Simulation summary

HSE06@PBE gives ordered Ga$_{0.75}$Al$_{0.25}$N in #6 (ε_[010] = -1.2%, uniaxial) a calculated energy gap of 3.72 eV. Experiment gives Ga0.75Al0.25N (alloy, P63mc) a band gap of 3.95 eV (film, 106 nm, 300 K, spectroscopic ellipsometry). PW91 gives Ba$_{2}$LaTaO$_{6}$ in #148 ((0001) biaxial strain, ε$_{∥}$ = +4.5%, ε$_{⊥}$ = 0) a calculated energy gap of 3.25 eV. DFT-LDA predicts that rock-salt SnTe in Fm-3m (at 1.5 GPa) has a calculated energy gap of 0.00 eV. As measured, SnTe (Fm-3m) at ambient pressure has a band gap of 0.3 eV (0 K). SCAN gives Nb4ZrCN4 in R3m (at 7.5 GPa) a calculated energy gap of 0.00 eV. HSE predicts that W3MoS8 in P-6m2 (+1% uniaxial strain along [1-100]) has a calculated energy gap of 1.37 eV. In experiments on Mo0.25W0.75S2 (alloy, P63/mmc), the optical gap is 1.9 eV (1 layer, reflectance contrast at room temperature). PW91 gives TiMoN$_{2}$F$_{4}$ in #38 a calculated energy gap of 1.69 eV. HSE gives Sr$_{2}$ZrTiO$_{6}$ in #25 (fixed Ba$_{2}$ZrTiO$_{6}$ cell) a calculated energy gap of 4.00 eV. PBE0@PBE gives CdZnS2 in P63mc (+1% biaxial strain in the (10-10) plane) a calculated energy gap of 3.07 eV. HSE06@PBE gives KS in #189 a calculated energy gap of 2.58 eV. r²SCAN gives Ru$_{2}$PtIrSi$_{4}$ in #6 a calculated energy gap of 0.00 eV. DFT-LDA predicts that ReMoO$_{6}$ in #99 has a calculated energy gap of 0.00 eV. GW (G0W0 from PBE) predicts that wurtzite AlN (pressurized to 5 GPa) has a calculated energy gap of 6.01 eV. When AlN (P63mc) at ambient pressure is measured, the band gap is 6.1 eV. RPBE gives NaBiF4 in R-3m a calculated energy gap of 4.49 eV. rev-vdW-DF2 predicts that SnTa$_{2}$CGe$_{2}$ in #156 has a calculated energy gap of 0.00 eV. GW (G0W0 from PBE) gives OsPAs in Pmn21 (at 4 GPa) a calculated energy gap of 1.04 eV. B3PW91 predicts that BiSbTe3 in R3m has a calculated energy gap of 0.64 eV. mBJ predicts that ordered Hf$_{0.25}$Zr$_{0.75}$O$_{2}$ in #115 (ε_[001] = +2.4%, uniaxial) has a calculated energy gap of 5.10 eV. PBE0 gives Mg$_{2}$TiSiO$_{6}$ in #146 (ε_[0001] = +2%, uniaxial) a calculated energy gap of 5.89 eV. GGA-PBE predicts that NaTaSO2 in P4/mmm (+2% biaxial strain in the (110) plane) has a calculated energy gap of 1.39 eV. r²SCAN predicts that CsPbI3 in Pm-3m has a calculated energy gap of 1.71 eV. GGA-PBE predicts that AgCrSe$_{2}$ in #160 ((11-20) biaxial strain, ε = -3%) has a calculated energy gap of 0.16 eV. Experiment gives unstrained AgCrSe2 (ordered layered phase, R3m) a band gap of 0.5 eV (single crystal, optical conductivity from reflectivity). PBEsol+D3 predicts that In$_{6}$AlAs$_{7}$ in #8 (+1.6% [100] uniaxial strain, lateral dimensions fixed) has a calculated energy gap of 0.00 eV. GGA-PBEsol predicts that ordered AlSe$_{0.5}$S$_{0.5}$ in #31 has a calculated energy gap of 1.71 eV. HSE06@PBE predicts that HfZrGe$_{2}$O$_{8}$ in #82 ((001) biaxial strain, ε = -3%) has a calculated energy gap of 6.24 eV.